Simulation summary

crystal & space group & system & observed & theory & remark & result \\
\hline
Ti$_2$Hf$_3$N$_5$ & R-3m, No. 166 & - & - & PBEsol & - & lattice constant a 3.107 Å; lattice constant c 37.86 Å \\
rock-salt gadolinium monosulfide & - & - & a = 5.566 Å (cubic) & PBEsol & not the ground state & lattice constant a 5.524 Å \\
MoTaS$_4$ & - & two-dimensional structure & - & PBEsol & - & lattice constant a 3.234 Å; lattice constant b 5.607 Å; mean distance to the nearest neighbour 2.413 Å; height between the outermost atoms 3.111 Å; mean distance from Mo to its 6 nearest neighbours 2.409 Å \\
HfZrC & Pmn21 & - & - & r²SCAN & - & lattice constant a 3.382 Å; lattice constant b 5.457 Å; lattice constant c 5.453 Å \\
Mg$_2$SSe & P3m1, No. 156 & chlorine substituting for selenium (site 1 of 2), 1 in 8 & - & PBE & - & lattice constant a 4.146 Å; lattice constant c 13.53 Å; mean distance from the doped site to its 4 nearest neighbours 2.656 Å; change in volume per atom 1.045 % \\
Li$_{16}$SBr$_{11}$Cl$_4$ & P1, No. 1 & - & - & PBE & - & lattice constant a 9.413 Å; lattice constant b 9.414 Å; lattice constant c 9.414 Å \\
Pb$_3$S$_2$Se & I4/mmm, No. 139 & - & - & PBE & - & lattice constant a 4.301 Å; lattice constant c 18.23 Å \\
MoSSe & P3m1, No. 156 & - & MoSSe (P3m1): a = 3.25 Å (film, 1 layer, 13 K, STM height profile) & PBE+D3(BJ) & - & lattice constant a 3.210 Å; lattice constant c 24.77 Å \\